{"formula": "ZnCd5S2Te4", "sg": "P3m1", "xc": "Stillinger-Weber (force field)", "lowest zone-centre optic mode frequency (negative when imaginary) [cm^-1]": 29.58}
{"formula": "LaH2I", "sg": "R-3m", "case": "+1.5% shear deformation between [11-20] and [1-100]", "xc": "r2SCAN+D3(BJ)", "theoretical minimum vertical band gap [eV]": 2.979}
{"formula": "Ta4ZnGeC2", "sg": "P-6m2", "xc": "PET-OMAD-S (machine-learned potential)", "mean atomic volume [Å³/atom]": 13.9}
{"formula": "TiCuP2", "sg": "P4/nmm", "xc": "vdW-DF-cx", "ΔHf [eV per atom]": -0.67}
{"formula": "Al2Ga4PSb5", "sg": "P3m1", "xc": "SG4", "remark": "without LO-TO splitting", "ω_max(Γ) [cm^-1]": 342}
{"formula": "Hg2SrSi2", "sg": "I4/mmm", "xc": "OFR2", "near-Fermi-level density of states (DOS, window half-width ≈ 0.2 eV) [states/eV per atom]": 0.346}
{"formula": "Ru2TaZr", "sg": "P4/mmm", "xc": "PBEsol", "lowest zone-centre optic mode frequency (negative when imaginary) [cm^-1]": 103.5}
{"formula": "CdLiKTe2", "sg": "I-4m2", "xc": "HSE06", "theoretical band-gap energy [eV]": 2.19}
{"formula": "CdThNAs", "sg": "R-3m", "case": "uniaxial strain ε = -1.5% along [11-20]", "xc": "PBEsol", "lowest zone-centre optic mode frequency (negative when imaginary) [cm^-1]": 62.15}
{"formula": "bcc tantalum metal", "case": "+4.5% shear deformation between [110] and [001]", "xc": "r²SCAN", "near-Fermi-level density of states (DOS, window half-width ≈ 0.2 eV) [states/eV per atom]": 1.307, "⟨vF⟩ [10⁵ m/s]": 5.991, "free-carrier plasma energy averaged over all directions [eV]": 8.852, "⟨ρλ⟩ (orientational average) [10⁻¹⁶ Ω m²]": 4.306, "shear stress σs [GPa]": 3.416, "experiment": "unstrained Ta (Im-3m): plasma energy = 7.2 eV (295 K, Drude fit)"}
{"formula": "CuMgN", "sg": "P4_2/mmc", "xc": "PBEsol", "lowest zone-centre optic mode frequency (negative when imaginary) [cm^-1]": -57.24}
{"formula": "ordered Sn0.125Si0.875", "sg": "P3m1", "case": "(0001)-plane biaxial strain: +3.6%", "xc": "r²SCAN", "unit-cell parameter a [Å]": 4.067, "unit-cell parameter c [Å]": 12.92, "mass density [g/cm³]": 2.830, "average nearest-neighbor distance ⟨dNN⟩ [Å]": 2.409, "shortest Sn–neighbor distance in the first coordination shell [Å]": 2.543, "d_max from Sn to its first coordination shell [Å]": 2.611}
{"formula": "ZrAuAg4", "sg": "P6/mmm", "xc": "r²SCAN", "ΔHf [eV per atom]": -0.02}
{"formula": "MoNbSi4", "sg": "C2/m", "case": "under 1.5 GPa pressure", "xc": "optB88-vdW", "near-Fermi-level density of states (DOS, window half-width ≈ 0.2 eV) [states/eV per atom]": 0.277}
{"formula": "Mn2CaO5", "sg": "Pmmn", "xc": "HSE06", "theoretical band-gap energy [eV]": 2.33}
{"formula": "B2AsP", "sg": "Cm", "xc": "PET-OMAD-S (machine-learned potential)", "mean atomic volume [Å³/atom]": 12.6}
{"formula": "PtPdRb4H4", "sg": "Cmmm", "xc": "PET-MAD-S 1.6 (machine-learned potential)", "remark": "without LO-TO splitting", "ω_max(Γ) [cm^-1]": 1940}
{"formula": "RuFrCl4F2", "sg": "P-1", "xc": "r²SCAN", "remark": "not the ground state", "maximum phonon frequency at Γ (simulation cell) [cm^-1]": 610.9, "maximum site-projected spin moment [μ_B]": 1.699}
{"formula": "MgBi2O6", "sg": "P42/mnm", "case": "+3% uniaxial strain along [001]", "xc": "AM05", "energy relative to the unstrained structure [meV per atom]": 6.783, "uniaxial stress σ (positive in tension) [GPa]": 5.691}
{"formula": "Zn2AgMgSe4", "sg": "I-42m", "xc": "WC", "mean atomic volume [Å³/atom]": 23.9}
{"formula": "Al2Ge2O7", "sg": "C2/m", "xc": "r²SCAN", "lowest zone-centre optic mode frequency (negative when imaginary) [cm^-1]": -84.23, "mean clamped-ion dielectric constant": 3.175, "mean long-wavelength refractive index": 1.782}
{"formula": "Zr3Te3SSe2", "sg": "Cm", "xc": "rVV10", "ΔHf [eV per atom]": -1.13}
{"formula": "Cs2KZrOBr5", "sg": "I4mm", "xc": "r2SCAN+rVV10", "remark": "doubtful", "directionally averaged hole effective mass (harmonic mean) [m_e]": 1.271}
{"formula": "Sn2AuInAg2", "sg": "P-4m2", "xc": "r²SCAN", "mean atomic volume [Å³/atom]": 23.4}